Computed values

| Crystal | Symmetry | Case | Theory | Remark | Volume [Å^3/atom] | expt. |
|---|---|---|---|---|---|---|
| Ge2Sb2Te5 | Cm, #8 | - | rev-vdW-DF2 | - | 32.2 | - |
| TaNbN | Cm, #8 | +0.8% equibiaxial strain in (001) | PBE | - | 13.7 | - |
| ReMo3S8 | P-6m2, #187 | - | GFN1-xTB (tight binding) | doubtful: it relaxed to a cell whose proportions differ from the given one's by over 8% | 17.8 | - |
| NaInTe2 | I4/mcm, #140 | at 1 GPa | PBE+D3(BJ) | - | 28.7 | NaInTe2 (I4/mcm) at ambient pressure: volume = 31.53 Å³/atom (diffraction) |
| Ta6NbC7 | R-3m, #166 | -1% equibiaxial strain in (0001) | PBEsol | - | 10.8 | - |
| GaAl4As5 | Imm2, #44 | - | LDA | - | 22.5 | - |
| ZrNbN2 | P4/mmm, #123 | - | r2SCAN | - | 11.4 | - |
| fluorite HfO2 | - | - | PBE | - | 11.0 | volume = 11.15 Å³/atom (diffraction) |
| CdI2-type HfS2 | - | - | PBE+D3(BJ) | - | 21.5 | - |
| ScAlGa2O6 | R3, #146 | - | r2SCAN | - | 10.0 | - |
| Si3GePb2 | F222, #22 | - | MACE-MPA-0 (machine-learned potential) | - | 22.4 | - |
| La2NiAlO6 | P4/mmm, #123 | - | PBEsol | - | 10.8 | - |